First-principles data

We ran DFT (r2SCAN) on Hf4SiAs in P4/mcc and found that its average Hf Bader charge is 0.81 e, its average Si Bader charge is -1.73 e and its average As Bader charge is -1.50 e. We ran DFT (r2SCAN) on Zn₃Au₂Ca in P6/mmm, hexagonal and found that its heat of formation is -0.45 eV per atom. We ran DFT (r2SCAN) on FeCoRuGa in F-43m and found that its mean atomic volume is 12.5 Å^3/atom. We ran DFT (r2SCAN) on Ga₄Yb in I4/mmm, tetragonal and found that its volume-normalized absorption cross section of a small nanosphere in water (400–700 nm) is 9.3 μm²/μm³ and its volume-normalized absorption cross section of a small nanosphere in water (700–1350 nm) is 4.3 μm²/μm³. We ran DFT (r2SCAN) on Bi₂AlSc₆ in P6̄2m, hexagonal and found that its Sc 3d orbital occupancy per atom is 1.9, its normalized first moment of the occupied Sc 3d projected density of states about E_F is -1.51 eV, its Al 3p orbital occupancy per atom is 2.9, its normalized first moment of the occupied Al 3p projected density of states about E_F is -1.84 eV, its Bi 6s orbital occupancy per atom is 1.6 and its normalized first moment of the occupied Bi 6s projected density of states about E_F is -11.71 eV. We ran DFT (r2SCAN) on GaAg₃La in Cm, monoclinic and found that its reflectance dip wavelength is 440 nm and its reflectance at the dip is 44 %. We ran r²SCAN+rVV10 on GaK₃Sb₂ in Ibam, orthorhombic and found that its mean atomic volume is 37.1 Å^3/atom. We ran r²SCAN+rVV10 on Ag₃Sm₂RbSe₅ in Cmcm, orthorhombic and found that its m_e*[010] is 0.21 m₀, its m_e* along c is 0.25 m₀ and its a-axis electron effective mass is 0.26 m₀. We ran DFT (r2SCAN) on UCo2Si2 in I4/mmm (remark: One compound that might be among its lowest competing phases, U6Co30Si19 (from the Materials Project, space group P6_3/m, with 110 atoms in its primitive cell), went uncalculated, so the energy above the hull may be too low) and found that its hull distance is 0.0 meV per atom. We ran r²SCAN+SOC on Au₄V in I4/m, tetragonal and found that its anisotropy constant K is 2.51 MJ/m³ and its E_MAE is 1.3 meV per magnetic atom. When FeHo₂C₄ in Ibam, orthorhombic is calculated with DFT (r2SCAN) (remark: 4f moments left out), the log-log slope of magnetic moment versus volume is 3.40 and the bulk modulus is 156 GPa. We ran r²SCAN+SOC on tantalum oxide tribromide in C2/m, monoclinic and found that its spin splitting ΔE_VB is 0.00 meV, its valence-band spin-splitting coefficient α is 0.00 eV Å, its SOC-induced conduction-band spin splitting is 0.00 meV and its spin-splitting strength α in the conduction band is 0.00 eV Å. When RhMn₂Hf₃ in P4/mmm, tetragonal is calculated with DFT (r2SCAN), the mean Bader atomic volume of hafnium is 13.9 Å^3, the mean Bader atomic volume of manganese is 17.1 Å^3 and the mean Bader atomic volume of rhodium is 20.7 Å^3. When PtIrMo₂ in Pmm2, orthorhombic is calculated with DFT (r2SCAN), the reflectance dip wavelength is 690 nm and the reflectance at the dip is 55 %. When Pd₅La in Cmmm, orthorhombic is calculated with DFT (r2SCAN), the reflectance dip wavelength is 450 nm and the reflectance at the dip is 44 %. When AgSnCl6 in C2/m is calculated with r²SCAN+rVV10 shifted to the HSE06 gap, the theoretical onset–gap separation (E_onset − E_gap) is 0.08 eV, the photon energy at which the direct absorption coefficient reaches 10 μm⁻¹ is 1.68 eV, the linear absorption coefficient (direct transitions, 589 nm) is 0.93 per μm and the ideal solar conversion efficiency of a 0.5 micron thick PV cell without phonon-assisted absorption is 24.4 %.